First-principles data

rev-vdW-DF2 run on ureyite (NaCrSi2O6) finished: B0 = 121 GPa; vs lab value: bulk modulus = 134 GPa (with a fitted pressure derivative of 2.0, by high-pressure x-ray diffraction, on a single crystal)
r²SCAN+rVV10 run on KNb3O8 (space group Cmcm) (remark: without LO-TO splitting) finished: ω_max(Γ) = 997 cm-1
PET-OMATPES (a learned potential that was trained on r²SCAN), at its own relaxed structure and not DFT's run on YSi2 (space group P6/mmm, hexagonal) finished: formation enthalpy = -0.55 eV/atom
BLYP run on CrCl2 (space group Pnnm, orthorhombic) (remark: it relaxed far from the starting structure; in its own antiferromagnetic order) finished: magnetic moment per atom = 0.00 μB/atom
PBEsol run on mixed-valence perovskite CsAuI3 finished: theoretical min. direct gap = 0.44 eV; vs lab value: optical gap = 1.31 eV (distorted perovskite, optical reflectivity)
vdW-DF3-opt2 run on Cr3B4 (space group Immm, orthorhombic) finished: magnetic moment per atom = 0.00 μB/atom
r²SCAN0 run on NiWO4 (space group P2/c) finished: formation enthalpy = -2.18 eV/atom; vs lab value: formation enthalpy = -1128.8 kJ/mol, or -1.9499 eV/atom (monoclinic, 298 K)
PBE+D3 run on rock-salt PbSe (space group Fm-3m, cubic) finished: a = 6.133 Å; vs lab value: a = 6.147 Å (300 K)
SCAN run on defect stannite HgIn2Te4 finished: effective isotropic shear modulus μ = 14.7 GPa, E (polycrystalline average) = 37.5 GPa, isotropic transverse contraction ratio = 0.274, elastic stiffness coefficient c11 = 40.4 GPa, elastic stiffness coefficient c12 = 25.3 GPa, elastic stiffness coefficient c13 = 20.0 GPa; vs lab value: C11 = 43.1 GPa (defect stannite, single crystal, 77 K or room temperature, ultrasonic pulse superposition), C12 = 25.4 GPa (defect stannite, single crystal, 77 K, ultrasonic), C13 = 21.8 GPa (defect stannite, single crystal, ultrasonic pulse superposition)
r²SCAN run on Cs4Ge(P2Se6)2 (space group Pca2_1, orthorhombic) finished: theoretical min. direct gap = 1.75 eV
rVV10 run on NaCl-type YbTe (remark: the same as its TO mode, since it is a metal in this method) finished: long-wavelength LO phonon frequency ωLO = 113 cm-1; vs lab value: zone-centre LO phonon = 145 cm⁻¹ (IR)
PBEsol, Reuss's bound at 300 K, on the crystal relaxed again in that run on gamma′-Ni3Al finished: B0 = 194 GPa; vs lab value: bulk modulus = 173.9 GPa (single crystal)
MS2 run on rock-salt InTe finished: TO phonon frequency at Γ = 91.6 cm-1
optB86b-vdW run on α-As finished: effective isotropic shear modulus μ = 33.3 GPa, E (polycrystalline average) = 81.5 GPa, isotropic transverse contraction ratio = 0.222, elastic stiffness coefficient c11 = 135 GPa, elastic stiffness coefficient c12 = 42.7 GPa, elastic stiffness coefficient c13 = 29.5 GPa; vs lab value: Young's modulus = 75.8 GPa, C11 = 130 GPa (trigonal, single crystal, 298 K), C12 = 19.7 GPa (α-As), C13 = 64.3 GPa (single crystal, ultrasonic pulse echo)
RPBE run on Ca3Al2Si3O12 garnet finished: B0 = 141 GPa; vs lab value: bulk modulus = 168.4 GPa (grossular, garnet, single crystal, 298 K, adiabatic, 99 mol% grossular)
HSE06 run on inverse spinel MgFe2O4 (space group Imma, orthorhombic) finished: theoretical bandgap = 2.72 eV
r²SCAN run on rock-salt SnTe (space group Fm-3m, cubic) finished: effective isotropic shear modulus μ = 31.0 GPa, E (polycrystalline average) = 75.3 GPa, isotropic transverse contraction ratio = 0.215, elastic stiffness coefficient c11 = 127 GPa, elastic stiffness coefficient c12 = 2.8 GPa, elastic stiffness coefficient c13 = 2.8 GPa; vs lab value: shear modulus = 20.8 GPa (isotropic average of measured elastic constants), Young's modulus = 51.2 GPa (ultrasonic pulse echo), Poisson's ratio = 0.267 (isotropic average of measured elastic constants), C11 = 109.3 GPa (298 K), C12 = 2.1 GPa (298 K)
an optimally tuned hybrid with spin-orbit coupling run on SrCu2O2 (space group I4_1/amd, tetragonal), at the r²SCAN equilibrium geometry finished: theoretical min. direct gap = 3.66 eV; vs lab value: band gap = 3.2 eV (p-type)
r²SCAN run on spinel MnCr2S4 (space group Fd-3m) finished: energy of cohesion = 4.25 eV/atom
PBE run on In4Te3 (space group Pnnm, orthorhombic) finished: V/N = 33.9 Å³/atom; vs lab value: volume = 31.62 Å³/atom (diffraction)
r²SCAN0 run on MnB4 (space group P21/c) finished: spin magnetic moment of Mn = 1.01 μB
vdW-DF-cx run on MnPSe3 (space group R-3, rhombohedral) finished: a = 6.310 Å, c = 19.616 Å; vs lab value: a = 6.38 Å
PBE+U run on orthorhombic CuFe2S3 finished: a = 6.338 Å, cell parameter along the b axis = 11.471 Å, c = 6.646 Å; vs lab value: a = 6.22, b = 11.1, c = 6.46 Å (diffraction, on the paper's own axes)
revTPSS run on MoBr3 (space group Pmmn) (remark: it relaxed far from the starting structure) finished: V/N = 45.3 Å³/atom; vs lab value: volume = 28.53 Å³/atom (diffraction)